Compound; Symmetry; System; Functional; Remark; Result; observed
CsRbSn4Cl5Br5; P1; -; PET-OMat-S (machine-learned potential); -; "GH 4.13 GPa; E_Hill 10.13 GPa; highest Γ-point phonon frequency of the simulation cell 233.8 cm⁻¹; Cs2Sn4Cl5Br5–Rb2Sn4Cl5Br5 mixing energy (Cm endmembers as reference) 0.427 meV/atom; Voigt-Reuss-Hill Poisson ratio ν_VRH 0.226; aggregate compressional wave velocity VP 1.766 km/s"; -
(110)-oriented titanium monosilicide surface; Fm-3m; 5.4 Å thin film; DFT (PBE); -; "average distance from each atom to its closest neighbor 2.506 Å; slab thickness between the outermost nuclei 4.000 Å; separation of the closest pair of atoms 2.449 Å"; -
(11-20)-oriented CuPt-ordered GaAlAs2 surface; R3m; 18.0 Å thin film; PBE+D3(BJ); -; theoretical direct gap Eg,dir 1.137 eV; -
Hf1 S4 Zr1; Pc; -; DFT (LDA); -; electron band mass 0.85 m_e; -
β-BiI; C2/m; S substituting for I (site 2 of 2), 1 in 12; DFT (LDA); doubtful: it includes the strain energy of another functional's geometry; substitution energy E_sub 1.04 eV; -
WVS4; Pmmn; sheet, 2 layers; optB88-vdW; -; Fermi-level density of states 0.457 states/eV per atom; -
Mo1 S4 Sn1; P-6m2; -; DFT (LDA); -; E_form -0.54 eV atom⁻¹; -
Mo1 S1 Se3 W1; P3m1; neutral molybdenum self-interstitial, cell size N_atoms = 24; rev-vdW-DF2; -; greatest distance moved by any host atom 1.025 Å; -
Ti2GeO6; C2; -; SevenNet-l3i5+D3(BJ) (machine-learned potential); -; volume 16.5 Å³ per atom; -
(010)-oriented C3 Ge2 Sn1 surface; Imm2; 5.0 Å layer with hydrogen surface passivation; DFT (PBEsol); -; conduction band minimum below the vacuum level 1.92 eV; -
Ge2 Sc1 V1; Pmn2_1; -; PET-OMat-S (machine-learned potential); -; E_form -0.44 eV atom⁻¹; -
In2GaP3; P3m1; (11-20) surface, 6.1 Å film; DFT (PBEsol); -; conduction band minimum below the vacuum level 4.77 eV; -
Pb2 S1 Se1; R-3m; -; DFT (PBEsol); -; E_form -0.54 eV atom⁻¹; -
Ge4 S1 Sn1 Te4; Cm; neutral germanium vacancy (site 2 of 4), relative to the pure elements, supercell of 30 atoms; rev-vdW-DF2; doubtful: it includes the strain energy of another functional's geometry; E_f 1.24 eV; -
C2 Si2 Ti3 V1; P3m1; neutral carbon vacancy (next to 6 Ti), cell size N_atoms = 32; DFT (r2SCAN); -; "mean radial displacement of the defect's first coordination shell (positive outward) 0.052 Å; greatest distance moved by any host atom 0.053 Å"; -
Al5 As2 P3; -; (100) slab, ≈8-Å-thick layer, film plane {110} in the underlying cubic frame; hybrid DFT (HSE06); -; theoretical direct gap Eg,dir 2.076 eV; -
β-molybdenum disilicide; P6_222; boron dopant on a silicon site, site fraction 1/18; PET-MAD-S 1.6 (machine-learned potential); -; substitution energy E_sub 1.07 eV; -
(110)-oriented gamma titanium aluminide surface; -; 12.0 Å thin film; DFT (PBEsol); -; mean density of states in a window of roughly ±0.2 eV centred on EF 0.896 states/eV per atom; -
MnSiN2; Pna21; -; r2SCAN+rVV10; -; largest atomic spin magnetic moment 3.860 μ_B; -
(11-20)-oriented 2H-SiGe surface; -; 3.9 Å layer with hydrogen surface passivation; DFT (r2SCAN); -; ionisation energy 5.69 eV; -
Mo1 S1 Se1; -; neutral antisite molybdenum on the selenium sublattice in a sheet, relative to the pure elements, supercell of 36 atoms; DFT (PBEsol); -; E_f 5.12 eV; -
(11-20)-oriented Cu1 Sb1 Sr1 surface; P6_3/mmc; 6.7 Å thin film; DFT (PBEsol); -; surface energy per unit area 0.92 J/m^2; -
Ge3Si3N8; C2; Sb substituting for Ge (site 1 of 2), 1 in 6; RPBE; -; "total spin magnetic moment of the cell 0.944 μ_B; largest atomic spin magnetic moment 0.220 μ_B"; -
germanium disulfide; P4_2/nmc; 2D sheet, 2 ML; PBE+D3(BJ); -; conduction band minimum below the vacuum level 4.37 eV; -
rhombohedral germanium telluride; -; antimony dopant on a tellurium site, site fraction 1/16; DFT (PBEsol); -; "lattice constant a 4.142 Å; cell parameter along the c axis 10.45 Å; mean distance between the dopant and its 6 nearest neighbours 2.898 Å; change in average atomic volume -1.312 %"; -
PdAuSn8; C222; (010) surface, 5.9 Å film; DFT (PBE); -; work function 4.12 eV; -
(001)-oriented C49 titanium disilicide surface; Cmcm; 7.1 Å thin film; revPBE; -; work function 4.32 eV; TiSi2 (Fddd): work function = 4.53 eV (photoemission in ultrahigh vacuum)
gallium selenide; -; 2D sheet; DFT (LDA); -; conduction band minimum below the vacuum level 4.04 eV; -
(001)-oriented anatase hafnium oxide surface; I4_1/amd; 13.2 Å thin film; MACE-MPA-0 (machine-learned potential); -; surface energy per unit area 1.23 J/m^2; -
Cd3S2Se; P3m1; As substituting for S (site 2 of 2), 1 in 8; BLYP; doubtful: the moment doesn't fit the electron count, so bands are partly filled on this k-mesh; "total spin magnetic moment of the cell 0.788 μ_B; largest atomic spin magnetic moment 0.220 μ_B"; -
Co2 Fe2 Mn1; C2/m; -; MEAM (force field); without LO-TO splitting; top zone-centre optical mode 287 cm⁻¹; -
Sb6 Se1 Te8; Cm; neutral tellurium vacancy (site 4 of 5), relative to the pure elements, supercell of 30 atoms; r2SCAN+D3(BJ); -; E_f 1.58 eV; -